Computed values

SCAN+rVV10 predicts that CrMo3Fe2 [Amm2] (remark: doubtful: it includes the strain energy of another functional's geometry) has a mixing enthalpy with respect to Fmmm Cr₂Fe and Fmmm Mo₂Fe of -125.1 meV atom⁻¹.

r²SCAN gives Ni_{Ti}[0] in Hf-Ti-Mo-Ni compound HfTiMoNi [No. 216] (32-atom cell) an average nearest-neighbor outward relaxation at the defect site of -0.006 Å and a displacement d_max of the most displaced host atom of 0.033 Å.

HSE gives a layered perovskite Sr₂VO₄(1 0 0) slab (9.4 Å film) a computed band gap of 0.00 eV. As measured, Sr2VO4 (I4/mmm) has a band gap of 0.2 eV (film, optical conductivity).

r²SCAN+D3(BJ) gives V_{Se}[0] in NbMoS₂Se₂ [No. 187] (24-atom cell, from the pure elements) a ΔEf of 3.21 eV.

GGA-PBEsol predicts that Au_{Pd} (site 1 of 2) in Mg-Pd-Cu compound MgPd₂Cu [No. 139] (1 in 16) has a substitution energy of 0.18 eV.

r²SCAN predicts that YSc₆InSiN₇ [No. 1] (close pair) (remark: doubtful: the reference from which the result counts may be unsound) has a pair association energy (negative favors association) of -4.365 eV.

r²SCAN gives the (0 0 1) surface of Ca-Mg compound Ca₄Mg [No. 114] (11.5 Å film) (remark: doubtful: the k-mesh, or the interpolation on it, may be too coarse) a vacuum work function of 2.80 eV.

HSEsol+SOC gives a sheet of Hf2ZrS3Se3 [P31m] (2 layers) a computed direct band gap of 2.015 eV and a harmonic average of the effective mass of holes over crystal directions of 0.202 m_e.